## S1 Tl2 (No. 227)
r2SCAN+rVV10 results
compression modulus: 18 GPa

## In4 Pd1 Rh3 (No. 139)
r2SCAN results
shear modulus of elasticity: 55 GPa
E: 149 GPa

## Ti16Os16Ir16Ga15Ge (I-43m)
r2SCAN results
shear modulus of elasticity: 123 GPa
E: 318 GPa

## Bi5 Nb2 O54 Ta15 Ti2 (No. 1)
r2SCANh results
E_f: -2.81 eV/atom

## N1 Sc1 Zr4 (No. 15)
r2SCAN results
magnetic moment per atom: 0.00 μB/atom

## Sc4V7C9 (Cm)
r2SCAN results
mass per unit volume: 4.88 g/cm³
energy relative to competing phases: 94 meV/atom
E_coh: 6.43 eV/atom
density of states at the Fermi level: 0.48 per eV per atom

## Ba2 Ni1 Pt2 (No. 164)
r2SCAN results
compression modulus: 25 GPa

## Ga2 Mg1 Rh1 (No. 14)
r2SCAN results
E_f: -0.57 eV/atom

## orthorhombic PbHfO3 (No. 55)
HSE06 results
calculated electronic band gap: 3.75 eV
experimental value: band gap 3.4 eV (perovskite, optical measurement)

## Ag3Al2V3O12 (Ia-3d)
r2SCAN results
E_f: -2.20 eV/atom

## Ba3 N4 W1 (No. 61)
r2SCAN results
cell volume per atom: 21.7 Å^3/atom

## N18 Na8 Ta9 (No. 12)
r2SCAN results
cell volume per atom: 12.3 Å^3/atom

## B3 C3 Sc1(0001) surface (No. 167)
r2SCAN results
workfunction: 2.51 eV

## Ca12 Gd5 O36 Ta5 Ti1 Zr1 (No. 2)
r2SCAN results
remark: the magnetic order is undecided
largest site-resolved magnetic moment: 6.84 μB
saturation magnetization: 0.52 T

## Ag1 Cd1 In1 Se3 (No. 8)
r2SCAN results
ε_elec from r2SCAN: 8.32

## Mo1 W2 Zn1 (No. 129)
r2SCAN results
mass per unit volume: 14.16 g/cm³
energy relative to competing phases: 152 meV/atom
E_coh: 5.64 eV/atom
density of states at the Fermi level: 0.68 per eV per atom

## Al1 Co2 Nb1(10-13) surface (No. 194)
r2SCAN results
workfunction: 4.30 eV

## Ge1 Se2 (No. 137)
HSE06 results
calculated electronic band gap: 1.88 eV
experimental value: Ge1 Se2 (amorphous): optical gap 2.2 eV (optical absorption)

## C6 Ga3 In1 Sb1 Zr10 (No. 156)
PBEsol, for its lowest face results
surface energy γ: 0.46 J m-2
work function: 4.60 eV

## H2 S1 Ta4 Zr1 (No. 129)
r2SCAN results
compression modulus: 73 GPa

## Bi4 La1 Pd15 (No. 123)
r2SCAN results
compression modulus: 135 GPa

## Al3 Nb1 O12 P2 (No. 2)
DD-r2SCANH with spin-orbit coupling results
calculated electronic band gap: 7.18 eV

## SbF3 (Ama2), (010) surface
r2SCAN+rVV10 results
surface energy γ: 0.28 J m-2

## Mo1 O7 Sn1 Ti1 (No. 14)
r2SCAN+rVV10 results
cell volume per atom: 11.6 Å^3/atom

## Al2 Au3 Cu1 (No. 31)
r2SCAN results
mass per unit volume: 12.73 g/cm³
energy relative to competing phases: 18 meV/atom
E_coh: 3.86 eV/atom
density of states at the Fermi level: 0.22 per eV per atom

## Ca3Mg3Te2O12 (Ia-3d)
r2SCAN+rVV10 results
calculated electronic band gap: 3.92 eV

## B2 Ni1 Ta1 (No. 62)
r2SCAN results
shear modulus of elasticity: 197 GPa
E: 486 GPa

## ordered Ba0.5Sr0.5MnO3 (No. 157)
r2SCAN results
largest site-resolved magnetic moment: 2.40 μB
saturation magnetization: 0.00 T
energy by which FM order is favored over the best competing order: -146.1 meV per magnetic atom

## Si5C5H2 (No. 156)
r2SCAN+rVV10 results
mass per unit volume: 2.74 g/cm³
energy relative to competing phases: 26 meV/atom
E_coh: 5.88 eV/atom

## Bi4 Cu1 Mg2 Ni1 Sm2 (No. 156)
HSE06+D3 results
cell volume per atom: 27.1 Å^3/atom

## Ga5 Na1 Ni28 Zn22 (No. 12)
r2SCAN results
E_f: -0.25 eV/atom

## Ca1 O1 (No. 123)
HSE06 results
calculated min. direct gap: 4.16 eV
experimental value: Ca1 O1 (Fm-3m): smallest direct gap 7.08 eV (assigned to Γ though others put the least direct gap at X, at an unstated temperature)